DFT results

[r2SCAN] V (vanadium) [Im-3m], -2% (111) biaxial strain: volume per atom = 13.1 Å³/atom [expt.: unstrained V (Im-3m): volume = 13.83 Å³/atom (298 K, diffraction)]
[r2SCAN] Ge2Si5C5Sn2 [R3m]: volume per atom = 14.7 Å³/atom
[EAM (force field)] Co2Ni2Cu3 [Imm2]: volume per atom = 11.3 Å³/atom
[PBEsol] KIrTe2 [P-3m1]: volume per atom = 27.6 Å³/atom
[PBEsol] Cs4Li3AgTi2Te8 [C2], -1% (001) biaxial strain: volume per atom = 34.6 Å³/atom
[PBEsol] RhCo6Pt [P4/mmm]: volume per atom = 11.6 Å³/atom
[BLYP] MgCdS2 [P4/mmm]: volume per atom = 20.5 Å³/atom
[PET-OMat-S (machine-learned potential)] YIn4 [P2_1/m]: volume per atom = 25.7 Å³/atom
[MS1] VC (vanadium carbide) [P6_3/mmc], NiAs-type starting geometry: volume per atom = 9.4 Å³/atom [expt.: VC (Fm-3m): volume = 9.14 Å³/atom (diffraction)]
[r2SCAN] Sr2Pd4As3 [I-4m2], -1% biaxial strain in the (001) plane: volume per atom = 20.6 Å³/atom
[PET-OMat-S (machine-learned potential)] Sr3CaAg8 [C2], at 2 GPa: volume per atom = 24.6 Å³/atom
[MS2] RhAl (rhodium aluminide) [P2_13]: volume per atom = 13.7 Å³/atom
[r2SCAN+D3(BJ)] C10H7N3 [P-1], +1.2% biaxial strain in the (010) plane: volume per atom = 10.2 Å³/atom [expt.: unstrained C10H7N3 (P-1): volume = 10.56 Å³/atom (293 K, diffraction)]
[GFN1-xTB (tight binding)] Ga6NP5 [P3m1], +1% (0001) biaxial strain: volume per atom = 21.3 Å³/atom
[PBEsol] Ni3Cu5 [P4mm]: volume per atom = 11.0 Å³/atom
[PBEsol] C4H12Cl2CoN20 [P4nc], pressurized to 4 GPa: volume per atom = 8.6 Å³/atom [expt.: C4H12Cl2CoN20 (P4nc) at ambient pressure: volume = 10.23 Å³/atom (153 K, diffraction)]
[r2SCAN] YNiGe2 [Cmcm]: volume per atom = 17.6 Å³/atom
[LDA] Am (americium) [I4/mmm]: volume per atom = 21.6 Å³/atom [expt.: Am (Fm-3m): volume = 29.30 Å³/atom (diffraction)]
[r2SCAN] NbMnAs [P-62m] (remark: not the ground state; doubtful): volume per atom = 15.4 Å³/atom
[PBEsol] NiSi2P3 [Imm2], under uniaxial strain of -1.5% in the [001] direction: volume per atom = 16.9 Å³/atom
[r2SCAN] Cs2RbTaOF5 [I4mm]: volume per atom = 20.8 Å³/atom
[PBEsol] W3Ir [Pm-3n]: volume per atom = 15.4 Å³/atom
[rVV10] C6Cl4S4 [P21/c], -1.2% uniaxial strain along [001]: volume per atom = 19.5 Å³/atom
[LDA] GeS2 (germanium disulfide) [Pa-3]: volume per atom = 17.8 Å³/atom [expt.: GeS2 (I-42d): volume = 22.88 Å³/atom (diffraction)]